First-principles data

compound, space group, system, method, result, measured
Zn6SSe5, P3m1, "P_S center, on 1 of 4 sublattice sites", PBEsol, lattice parameter a 3.941 angstrom; unit cell dimension c 19.48 angstrom; ⟨d⟩ from the doped site to its 4 NNs 2.311 angstrom; ΔV_atom/V_atom 0.004 %, -
β-TiCl3, P63/mcm, -, PBE+D3(BJ), lattice parameter a 6.180 angstrom; unit cell dimension c 5.644 angstrom, "a = 6.27, c = 5.82 Å (diffraction)"
defect chalcopyrite HgGa2Se4, I-4, -, r2SCAN, lattice parameter a 5.809 angstrom; unit cell dimension c 10.85 angstrom, a = 5.71 Å
InAlAsSb, P3m1, "Sn_As center (next to 4 Al), x_Sn = 16.7%", r2SCAN, lattice parameter a 4.343 angstrom; unit cell dimension c 21.66 angstrom; ⟨d⟩ from the doped site to its 4 NNs 2.703 angstrom; ΔV_atom/V_atom 2.052 %, -
TiCrCo4, F-43m, -, PBE, lattice parameter a 6.616 angstrom, -
orthorhombic MgGeN2, -, -, PBEsol, lattice parameter a 5.502 angstrom; b lattice parameter 6.625 angstrom; unit cell dimension c 5.178 angstrom; ρ_calc 4.397 g/cm^3; nearest-neighbor distance averaged over all atoms 1.914 angstrom; shortest interatomic distance d_min 1.855 angstrom, "a = 5.494, b = 6.611, c = 5.166 Å (wurtzite-derived orthorhombic, powder, on the paper's own axes), density 4.41 g/cm³ (X-ray density, X-ray powder diffraction)"
Ca3CdO4, Cmmm, -, r2SCAN, lattice parameter a 6.737 angstrom; b lattice parameter 9.565 angstrom; unit cell dimension c 3.394 angstrom, -
IrPd2NiGe2, P-4m2, -, PBE, lattice parameter a 3.727 angstrom; unit cell dimension c 6.432 angstrom; ρ_calc 11.32 g/cm^3; nearest-neighbor distance averaged over all atoms 2.453 angstrom; shortest interatomic distance d_min 2.452 angstrom, -
thiogallate-type Hg2SnSe4, -, "Li_Hg center (site 2 of 2), x_Li = 10%", PBE, lattice parameter a 5.911 angstrom; unit cell dimension c 11.86 angstrom; ⟨d⟩ from the doped site to its 4 NNs 2.619 angstrom; ΔV_atom/V_atom -1.560 %, -
Sc3Ga2AlN6, Cm, -, r2SCAN, lattice parameter a 11.43 angstrom; b lattice parameter 3.372 angstrom; unit cell dimension c 7.733 angstrom, -
K2MnTe2, C2/c, -, PBE, lattice parameter a 10.26 angstrom; b lattice parameter 14.30 angstrom; unit cell dimension c 7.002 angstrom, -
MoSSe, -, "P substituting for S in a sheet, under +1% of biaxial strain in its plane, 1 in 12", PBEsol, lattice parameter a 3.232 angstrom; geometric thickness (center to center of the outermost atoms) 3.211 angstrom; ⟨d⟩ from the doped site to its 3 NNs 2.383 angstrom; relative change in area per atom 0.000 %, -